Benchmark for C14H8CuF4N4O4 (P-1)

Volume
- calculated, r²SCAN+rVV10: 10.3 Å³/atom
- experiment: 11.05 Å³/atom (293 K, diffraction)